First-principles data

Ba2H6LiNaPd2 (P-3m1, trigonal); DFT-PBE; mean electron mass 0.46 m_e
MgO (F-43m); MACE-MPA-0+D3(BJ) (machine-learned potential); volume 11.9 Å³/atom; vs measured: MgO (Fm-3m): volume 9.34 Å³/atom (diffraction)
C15 Laves phase BaPd2, Ag at the Pd position, 1 of 16 replaced; DFT-PBEsol; substitution energy 0.66 eV
Mo2Se8TaW (P3m1, trigonal), Bi at the Se position (site 5 of 8), 1 of 24 replaced; DFT-PBE (remark: doubtful: it includes the strain energy of another functional's geometry); substitution energy 2.16 eV